Computed values

compound  space group  functional  orientation-averaged shear modulus G [GPa]  aggregate Young's modulus [GPa]  Poisson's ratio (polycrystalline average)  C11 [GPa]  C12 [GPa]  C13 [GPa]  experiment
fluorite-type AuIn2  -  MS2  24.5  66.5  0.356  104  62.9  62.9  -
α-GeTe  R3m  GGA-PBE  23.5  56.6  0.205  86.7  17.1  17.7  shear modulus 20 GPa (resonant ultrasound spectroscopy at room temperature), Young's modulus 58.5 GPa (rhombohedral, ceramic, 300 K, derived from ultrasonic sound velocities), Poisson's ratio 0.27 (resonant ultrasound spectroscopy at room temperature)